According to GGA-PBEsol, Ba2SrO3 in Cmcm (under 1.5 GPa pressure) has a volume of 18.4 Å³ per atom.
According to SevenNet-0 (machine-learned potential), Ag3NbSe2Te2 in Cmm2 has a volume of 32.1 Å³ per atom.
At the HSE06 level, TaZnGaAl in I-4m2 shows a Debye temperature from elastic constants of 416.1 K.
At the MACE-MPA-0 (machine-learned potential) level, Cd5SnS5Te in P3m1 (cell parameters taken from Pb5SnS5Te) shows a lowest q = 0 optical phonon frequency ν_opt (minus sign if imaginary) of -31.94 cm-1.
At the HSE06 level, Pd2Ga3 in P-3m1 shows a volume of 16.3 Å³ per atom.
At the GFN1-xTB (tight binding) level, ordered Sn0.5Ge0.125Si0.375 in Cm shows a longitudinal acoustic velocity (polycrystalline average) of 4.438 km s⁻¹, a polycrystalline transverse sound velocity of 2.118 km s⁻¹ and a Debye temperature from elastic constants of 234.4 K.
At the r2SCAN+D3(BJ) level, AlPOTeSe2 in P1 (remark: doubtful: it includes the strain energy of another functional's geometry) shows a ΔE_f of -0.84 eV atom⁻¹.
According to r²SCAN, HgZnSn2Sb4 in I-4 has a cell parameter a of 6.428 Å, a lattice parameter c of 12.86 Å, a crystal density of 6.193 g/cm3 and a mean nearest-neighbour distance of 2.722 Å.
According to LDA, Ti2MoGa in Fm-3m has a ΔE_f of -0.39 eV atom⁻¹.
According to HSE06, Rb2SCl6 in Fm-3m (uniaxial [111] strain of +1%, laterally clamped) has a theoretical band gap E_g of 2.88 eV.
At the r2SCAN+D3(BJ)-ATM level, K2ScF5 in P4/mmm shows a volume of 18.2 Å³ per atom.
At the HSE06 level, CoPb2I6 in C2/m shows a theoretical band gap E_g of 2.25 eV.
According to LDA, In2PtAg in P4/mmm (remark: doubtful) has an average v_F of 10.21 10⁵ m/s.
According to r2SCAN+D3(BJ), gallium monosulfide in R-3m has a theoretical direct band gap of 2.088 eV. When GaS (3-layer polytype, R-3m) is measured, the band gap is 2.55 eV (film, room-temperature photoluminescence).
At the rev-vdW-DF2 level, Ge3Si5 in P-4m2 (+2.4% biaxial strain in the (110) plane) shows a volume of 22.1 Å³ per atom.
At the r2SCAN-L level, Cr3N in P-6m2 (remark: doubtful) shows a volume of 10.0 Å³ per atom.
At the PBEsol+DMFT level, Ti4AlSiN2 in P-6m2 shows a highest long-lived on-site d-electron moment in the paramagnetic (PM) phase of 0.081 μB, a maximum equal-time d-shell moment of 1.559 μB and a quasiparticle mass enhancement of 1.160.
According to LDA, Ba2OPo in P4/nmm has a K_0 of 46 GPa.
At the PET-MAD-S 1.6 (machine-learned potential) level, SnSi4GeC4 in Cm shows a longitudinal acoustic velocity (polycrystalline average) of 8.505 km s⁻¹, a polycrystalline transverse sound velocity of 5.182 km s⁻¹ and a Debye temperature from elastic constants of 723.9 K.
At the GGA-PBEsol level, TiRhCu4 in F-43m shows a K_0 of 189 GPa.
According to B3PW91, ordered Mg0.25Hg0.75Te in P3m1 has a theoretical band gap E_g of 0.71 eV.
At the GGA-PBEsol level, Hf2CAs in R3m shows an orientation-averaged ρλ product of 10.87 10⁻¹⁶ Ω m², a ρ_0λ within the basal plane of 10.42 10⁻¹⁶ Ω m², a Poisson's ratio from the Hill-averaged bulk and shear moduli of 0.315, a longitudinal acoustic velocity (polycrystalline average) of 4.828 km s⁻¹, a polycrystalline transverse sound velocity of 2.507 km s⁻¹ and a Debye temperature from elastic constants of 335.4 K.
At the HSE06 level, InRhF6 in R-3 (remark: without LO-TO splitting) shows a maximum zone-center phonon frequency (no LO-TO splitting) of 629 cm-1.
At the r²SCAN level, MgInAlSe4 in I-4 (remark: doubtful) shows a m_h* (harmonic average over directions) of 1.469 m_0.
At the r2SCAN+D3(BJ) level, AuH4WNS4 in I-4 (on the lattice of AgH4WNS4) shows a lowest q = 0 optical phonon frequency ν_opt (minus sign if imaginary) of -176.9 cm-1.
At the r²SCAN level, Al2Si2O7 in C2/m shows a CBM effective mass of 0.42 m_0.
At the r2SCAN+rVV10+SOC level, SrCaNBr in P-3m1 (cell parameters taken from SrCaNI) shows a theoretical band gap E_g of 2.21 eV.
At the GGA-PBEsol level, SrPbFeNbO6 in F-43m (remark: not the ground state) shows a volume of 12.5 Å³ per atom.
At the r2SCAN+D4 level, wurtzite cadmium(II) selenide in P63mc shows a volume of 28.7 Å³ per atom. In experiments on it, the volume is 28.05 Å³/atom (diffraction).
At the HSE06 level, Ga2SbAs in Cm shows a ΔE_f of -0.22 eV atom⁻¹.
At the GGA-PBEsol level, CsScSTe in R3m (remark: without LO-TO splitting) shows a maximum zone-center phonon frequency (no LO-TO splitting) of 279 cm-1.
At the LDA level, Rh2IrSb in I4/mmm (on the lattice of Rh2CoSb) shows a density of states within about 0.2 eV of the Fermi energy of 1.359 states/eV per atom and an average v_F of 2.300 10⁵ m/s.